We ran SevenNet-0 (machine-learned potential) on tetragonal ordered PbZr0.5Ti0.5O3 [I4mm] and found that its atomic volume is 14.2 Å3/atom.
When rhombohedral RuAl3 [R-3m] is calculated with PET-OMat-S (machine-learned potential), the atomic volume is 15.4 Å3/atom.
When monoclinic ordered W0.5Mo0.5O3 [P21] (ε_biax = -2% in the (001) plane) is calculated with SevenNet-0 (machine-learned potential), the atomic volume is 14.2 Å3/atom.
When orthorhombic Mn3Ni2AgP3 [Amm2] (ε_biax = +1.6% in the (001) plane) is calculated with MACE-MPA-0 (machine-learned potential), the atomic volume is 13.2 Å3/atom.
When trigonal InAl4BN6 [P3m1] is calculated with SevenNet-0 (machine-learned potential), the atomic volume is 10.8 Å3/atom.
Experimentally, unstrained SiC (R3m) has a volume of 10.33 Å³/atom (diffraction). When 4H-SiC [P63mc] (ε_biax = +0.75% in the (0001) plane) is calculated with PBE, the atomic volume is 10.6 Å3/atom.
We ran PBEsol on D022 NbAl3 (under 6 GPa pressure) and found that its atomic volume is 15.0 Å3/atom.
We ran PBE on orthorhombic PrFe5Sn [Pnma] and found that its atomic volume is 15.9 Å3/atom.